Task: estimate the PBE+SOC result for RbAu (space group #221) (on the lattice of CsAu).
Answer: harmonic mean of the directional hole effective masses 0.281 m_e

Q: What does DFT (PBEsol) give for Ti5Pt5Ge3Si2 (space group R3m) (+1.2% biaxial strain in the (0001) plane)?
A: The harmonic mean of the directional hole effective masses is 0.678 m_e, the strain energy Es is 4.594 meV atom⁻¹ and the mean in-plane stress σ∥ (positive = tensile) is 3.684 GPa.

Task: estimate the DFT (r2SCAN) result for cubic BaSnO3 (space group Pm-3m) (+1% uniaxial strain along [001]) (remark: doubtful).
Answer: harmonic mean of the directional hole effective masses 1.037 m_e

Task: estimate the DFT (PBE) result for Al5P3As2 (space group Imm2).
Answer: harmonic mean of the directional hole effective masses 0.413 m_e

Q: What does SCAN give for Ba2TiSnO6 (space group P4/mmm) (+2% biaxial strain in the (110) plane, other dimensions held)?
A: The harmonic mean of the directional hole effective masses is 1.221 m_e.

Q: What does DFT (PBEsol) give for Cu4In3ScO8 (space group #10) (remark: doubtful)?
A: The harmonic mean of the directional hole effective masses is 2.956 m_e.

Q: What does DFT (PBE) give for Cu2GaBiSe4 (space group #82)?
A: The harmonic mean of the directional hole effective masses is 0.841 m_e.

Q: What does GLLB-SC give for orthorhombic MgGeN2 (space group Pna21)?
A: The harmonic mean of the directional hole effective masses is 0.709 m_e.

Q: What does revPBE give for Al4PAs2Sb (space group #6)?
A: The harmonic mean of the directional hole effective masses is 0.286 m_e.

Q: What does DFT (PBE) give for YAlO3 (space group R32) (+2.4% uniaxial strain along [1-100], other dimensions held) (remark: doubtful)?
A: The harmonic mean of the directional hole effective masses is 1.726 m_e.

Q: What does DFT (PBE) give for K2TaNbO6 (space group #123) (+1.5% shear strain between [110] and [001]) (remark: doubtful)?
A: The harmonic mean of the directional hole effective masses is 1.468 m_e.

Task: estimate the DFT (PBEsol) result for MgZnSi2N4 (space group #4) (+1.5% biaxial strain in the (001) plane, other dimensions held).
Answer: harmonic mean of the directional hole effective masses 1.317 m_e, strain energy Es 6.227 meV atom⁻¹ and mean in-plane stress σ∥ (positive = tensile) 6.378 GPa

Q: What does DFT (PBE) give for HfMoO5 (space group #31) (remark: doubtful)?
A: The harmonic mean of the directional hole effective masses is 5.334 m_e.

Q: What does LDA+U give for alpha-MnSO4?
A: The harmonic mean of the directional hole effective masses is 1.116 m_e and the max. atomic spin moment ms is 4.649 Bohr magnetons.
As measured, it has an ordered moment of 4.8 μB (for Mn, at 4.2 K, by neutron diffraction, on a polycrystal).

Task: estimate the DFT (LDA) result for tetragonal SrTiO3 (space group #140) (-2% biaxial strain in the (001) plane) (remark: doubtful).
Answer: harmonic mean of the directional hole effective masses 3.219 m_e

Task: estimate the DFT (PBE) result for Ge3N4 (space group #220) (-2.25% biaxial strain in the (110) plane) (remark: doubtful).
Answer: harmonic mean of the directional hole effective masses 1.843 m_e and strain energy Es 14.93 meV atom⁻¹

Q: What does DFT (PBEsol) give for Ge3Si3N8 (space group #5) (-3% biaxial strain in the (100) plane, other dimensions held) (remark: doubtful)?
A: The harmonic mean of the directional hole effective masses is 1.253 m_e and the strain energy Es is 31.03 meV atom⁻¹.

Q: What does DFT (PBEsol) give for GaAlSe3 (space group #8)?
A: The harmonic mean of the directional hole effective masses is 0.732 m_e.

Q: What does DFT (PBE) give for Al4PAs3 (space group #25) (remark: doubtful)?
A: The harmonic mean of the directional hole effective masses is 0.259 m_e.

Q: What does optB88-vdW give for YScAl2N4 (space group #10)?
A: The harmonic mean of the directional hole effective masses is 0.471 m_e.

Q: What does DFT (r2SCAN) give for Ga2Al2SbPAs2 (space group #39)?
A: The harmonic mean of the directional hole effective masses is 0.206 m_e.

Q: What does DFT (PBE) give for KLiO8I2 (space group #166) (remark: doubtful)?
A: The harmonic mean of the directional hole effective masses is 2.927 m_e.

Q: What does revPBE give for anhydrite (CaSO4) (space group Cmcm) (+1% biaxial strain in the (100) plane) (remark: doubtful)?
A: The harmonic mean of the directional hole effective masses is 3.643 m_e.

Task: estimate the DFT (PBE) result for LiBF4 (space group #63) (remark: doubtful).
Answer: harmonic mean of the directional hole effective masses 5.492 m_e